Relaxed structures from a DFT study of cubic SrTiO3 (Pm-3m) with Hf on 6.25% of the Ti sites (1.0×10²¹ cm⁻³); periodic array of neutral dopants, at the undoped r2SCAN lattice

They can include metastable forms, forms that only their symmetry keeps from distorting, and reference structures, such as a clean host or a free molecule. Many lattices were held, and may come from another functional.

A doped cell (1 Hf, 48 O, 16 Sr and 15 Ti atoms), relaxed in r2SCAN on the undoped crystal's lattice:
80
Lattice="0 7.8133 7.8133 7.8133 0 7.8133 7.8133 7.8133 0" pbc="T T T"
Hf 1.953 1.953 1.953
Ti 5.86 5.86 1.953
Sr 3.93 3.93 3.93
Sr 7.814 3.906 3.906
O 5.86 5.86 3.91
Sr 3.906 7.814 3.906
Sr 7.79 7.79 3.93
O 9.767 9.767 3.975
Ti 5.86 1.953 5.86
O 5.86 3.91 5.86
Ti 1.953 5.86 5.86
O 3.91 5.86 5.86
Ti 5.86 5.86 5.86
O 7.81 5.86 5.86
Ti 9.767 5.86 5.86
O 5.86 7.81 5.86
O 9.767 7.809 5.871
Ti 5.86 9.767 5.86
O 7.809 9.767 5.871
Ti 9.767 9.767 5.885
O 11.724 9.767 5.871
O 9.767 11.724 5.871
Sr 3.906 3.906 7.814
Sr 7.79 3.93 7.79
O 5.86 5.86 7.81
O 9.767 5.871 7.809
Sr 3.93 7.79 7.79
Sr 7.814 7.814 7.814
Sr 11.72 7.814 7.814
O 5.871 9.767 7.809
O 9.767 9.767 7.824
O 13.662 9.767 7.809
Sr 7.814 11.72 7.814
O 9.767 13.662 7.809
O 9.767 3.975 9.767
Ti 5.86 5.86 9.767
O 7.809 5.871 9.767
Ti 9.767 5.885 9.767
O 11.724 5.871 9.767
O 5.871 7.809 9.767
O 9.767 7.824 9.767
O 13.662 7.809 9.767
O 3.975 9.767 9.767
Ti 5.885 9.767 9.767
O 7.824 9.767 9.767
Ti 9.767 9.767 9.767
O 11.71 9.767 9.767
Ti 13.648 9.767 9.767
O 15.559 9.767 9.767
O 5.871 11.724 9.767
O 9.767 11.71 9.767
O 13.662 11.724 9.767
Ti 9.767 13.648 9.767
O 7.809 13.662 9.767
O 11.724 13.662 9.767
O 9.767 15.559 9.767
O 9.767 5.871 11.724
Sr 7.814 7.814 11.72
O 5.871 9.767 11.724
O 9.767 9.767 11.71
O 13.662 9.767 11.724
Sr 11.72 11.72 11.72
Sr 15.604 11.743 11.743
O 9.767 13.662 11.724
O 13.673 13.673 11.723
Sr 11.743 15.604 11.743
Ti 9.767 9.767 13.648
O 9.767 7.809 13.662
O 7.809 9.767 13.662
O 11.724 9.767 13.662
O 9.767 11.724 13.662
O 13.673 11.723 13.673
O 11.723 13.673 13.673
Ti 13.673 13.673 13.673
O 15.623 13.673 13.673
O 13.673 15.623 13.673
O 9.767 9.767 15.559
Sr 11.743 11.743 15.604
O 13.673 13.673 15.623
Sr 15.604 15.604 15.604

A doped cell (1 Hf, 48 O, 16 Sr and 15 Ti atoms), relaxed in r2SCAN on the undoped crystal's lattice:
80
Lattice="0 7.8133 7.8133 7.8133 0 7.8133 7.8133 7.8133 0" pbc="T T T"
Hf 1.955 1.953 1.954
Ti 5.859 5.859 1.951
O 7.813 5.86 2.034
O 3.975 1.964 2.111
O 5.881 3.912 2.06
O 9.776 7.749 2.163
Sr 3.935 3.926 3.932
Sr 7.809 3.912 3.906
O 2.027 5.703 3.907
O 5.788 5.964 3.912
Sr 7.79 7.787 3.93
O 5.972 9.667 3.908
O 9.626 9.97 3.973
O 3.908 1.957 5.744
O 9.767 7.817 5.702
O 5.867 3.91 5.76
O 7.814 5.858 5.787
Ti 5.86 1.951 5.858
Ti 1.951 5.857 5.857
O 3.913 5.859 5.935
Ti 5.858 5.858 5.856
Ti 9.764 5.857 5.858
O 11.726 5.864 5.938
Ti 5.859 9.764 5.858
Ti 9.763 9.768 5.877
O 7.817 1.951 5.982
O 9.772 3.905 6.021
O 5.866 7.812 5.962
O 13.672 7.812 5.965
O 7.809 9.768 5.992
O 9.77 11.732 6.041
Sr 7.782 3.932 7.788
O 5.932 5.764 7.812
O 1.886 6.02 7.82
O 9.698 6.04 7.805
Sr 3.944 7.773 7.788
Sr 7.81 7.821 7.814
Sr 11.724 7.81 7.813
O 2.102 9.569 7.751
O 9.876 9.62 7.823
O 5.752 9.868 7.817
O 13.538 9.87 7.807
Sr 7.81 11.719 7.817
Sr 11.714 11.721 7.817
O 5.939 13.572 7.815
O 7.749 1.945 9.616
O 9.766 3.973 9.562
O 9.764 11.713 9.62
O 3.914 5.848 9.694
O 11.726 5.864 9.693
O 5.867 7.811 9.667
O 13.657 7.81 9.665
O 7.825 9.762 9.657
Ti 5.859 5.86 9.765
O 7.813 5.872 9.843
Ti 9.766 5.88 9.76
Ti 5.882 9.767 9.768
Ti 9.766 9.766 9.766
Ti 13.651 9.766 9.762
Ti 9.764 13.654 9.768
O 9.773 7.822 9.919
O 11.711 9.772 9.881
O 13.671 11.724 9.871
O 5.795 5.959 11.726
Sr 7.82 7.812 11.717
Sr 11.723 7.812 11.714
O 5.999 9.665 11.732
O 9.66 9.915 11.716
Sr 11.721 11.711 11.718
Sr 15.586 11.758 11.744
O 9.843 13.496 11.734
Sr 11.751 15.599 11.745
O 9.77 7.805 13.499
O 11.731 9.769 13.544
O 7.814 5.864 13.603
O 13.674 11.724 13.576
Ti 9.768 9.76 13.656
Ti 13.67 13.672 13.673
Sr 11.742 11.745 15.6
Sr 15.598 15.605 15.601
